Task: estimate the HSE06 result for KZnScTe3 in Cmcm, #63.
Answer: volume per atom 31.8 Å^3/atom

Q: What does r2SCAN give for Sr3TiO5 in Pmmn, #59?
A: The volume per atom is 14.7 Å^3/atom.

Task: estimate the r2SCAN result for Hf3Zr6N in Cmc21, #36.
Answer: volume per atom 21.1 Å^3/atom

Q: What does r2SCAN give for NaScTiO4 in Pmc21, #26?
A: The volume per atom is 11.0 Å^3/atom.

Q: What does r²SCAN+rVV10 give for Na2Cd(SO4)2 in C2/c, #15?
A: The volume per atom is 12.1 Å^3/atom.
As measured, it has a volume of 12.52 Å³/atom (294 K, diffraction).

Q: What does r²SCAN+rVV10 give for Tl2PbBe2F8 in R-3m, #166?
A: The volume per atom is 14.4 Å^3/atom.

Q: What does r2SCAN give for Ag4Sn in I4/m, #87?
A: The volume per atom is 18.5 Å^3/atom.

Q: What does r2SCAN give for ordered Mg0.5Hg0.5S in P-4m2, #115?
A: The volume per atom is 24.2 Å^3/atom.

Task: estimate the r²SCANh result for Bi7Cd16ScSb8O48 in R3, #146.
Answer: volume per atom 13.5 Å^3/atom

Q: What does r²SCAN+U give for NiSO4 in Cmcm?
A: The volume per atom is 10.7 Å^3/atom.
As measured, it has a volume of 10.68 Å³/atom (diffraction).

Q: What does r2SCAN give for DyPtBi in F-43m, #216?
A: The volume per atom is 24.9 Å^3/atom.

Task: estimate the r²SCAN+rVV10 result for Mg4TcIn8Sn3As16 in I-4m2, #119.
Answer: volume per atom 27.3 Å^3/atom